Task: estimate the r2SCAN, of the electrons alone, at long wavelengths result for orthorhombic ZnGeN2 in Pna21.
Answer: birefringence 0.031 and refractive index 2.349
Measurements on ZnGeN2 (Pna21) find a refractive index of 2.34 (film, at 632.8 nm, in the basal plane, TM guided mode, assumed to be n_y).

Q: What does r2SCAN give for the (001) surface plane of C3GaGe3N in #6 (remark: may be polar)?
A: The surface energy is 2.0 J/m2.

Q: What does r2SCANh give for Ge2HgMgP4 in #82?
A: The static dielectric constant is 13.

Q: What does r2SCAN+rVV10 give for BeHg4In2Te8 in #119?
A: The lattice thermal conductivity in its best direction at 300 K by the Boltzmann equation in r2SCAN is 0.64 W/(m K).

Task: estimate the r2SCAN, with independent particles result for La2PbZn5 in #63.
Answer: film's extinction coefficient k at 365 nm 2.80 and film's refractive index n at 365 nm 2.10

Q: What does r2SCAN+U give for Ba3CrSe5 in #193?
A: The shear modulus is 21 GPa and the Young's modulus is 54 GPa.

Q: What does DD-r2SCANH with spin-orbit coupling give for AgGaTe2 in I-42d?
A: The computed band gap is 1.0 eV.
Measurements on it find a band gap of 1.36 eV.

Task: estimate the Boltzmann equation in r2SCAN, with Bi's mass set to 88.9 result for monazite-type bismuth phosphate (temperature: 300, mass of: Bi, mass: 88.9).
Answer: mean lattice thermal conductivity at 300 K by the Boltzmann equation in r2SCAN, with one element's mass changed 1.70 W/(m K), lattice thermal conductivity in its best direction at 300 K by the Boltzmann equation in r2SCAN, with one element's mass changed 2.06 W/(m K), lattice thermal conductivity in its worst direction at 300 K by the Boltzmann equation in r2SCAN, with one element's mass changed 1.46 W/(m K), ratio of the best direction's lattice thermal conductivity to the worst's at 300 K by the Boltzmann equation in r2SCAN, with one element's mass changed 1.41, mean lattice thermal conductivity with one isotope of each element at 300 K by the Boltzmann equation in r2SCAN, with one element's mass changed 1.70 W/(m K) and mean width of the phonons, as a share of their frequency, at 300 K by the Boltzmann equation in r2SCAN, with one element's mass changed 4.66 %

Q: What does r2SCAN+U give for CrO6SbTi in #102?
A: The lowest optical vibration at Γ is 114 cm⁻¹.

Task: estimate the r2SCAN+rVV10, harmonic result for LaO9V3 in #11.
Answer: lowest optical phonon at Γ (negative if imaginary) by r2SCAN 68 cm⁻¹, highest phonon at Γ without the LO shift by r2SCAN 995 cm⁻¹, lowest phonon among the waves that double the cell (negative if imaginary) by r2SCAN 22 cm⁻¹, most imaginary phonon (negative, or 0 if there is none) by r2SCAN 0 cm⁻¹, top of the phonon spectrum by r2SCAN 1033 cm⁻¹ and mean phonon frequency by r2SCAN 404 cm⁻¹

Q: What does r2SCAN give for A-site-ordered perovskite BaLaCo2O6 in P4/mmm?
A: The formation energy is -2.2 eV/atom.

Task: estimate the HSE06 result for LiTaO2 in P63/mmc.
Answer: computed least direct gap 2.71 eV and computed band gap with spin-orbit coupling 2.47 eV